Experimentally, Pb8MnFe2F24 (P21/c) has a volume of 14.78 Å³/atom (diffraction). We ran r2SCAN+U on Pb8MnFe2F24 [P21/c] and found that its volume per atom is 14.7 Å³/atom.

When RbFeSeS [C2/m] is calculated with r2SCAN+rVV10, the density of states effective mass for electrons is 11 m_0, the Nc at 300 K is 9.2e+20 cm^-3, the energy offset of the next same-spin conduction band is 0.00 eV, the hole effective mass is 1.2 m_0, the valence band DOS mass is 1.9 m_0 and the effective density of states at the valence band edge at 300 K is 6.4e+19 cm^-3.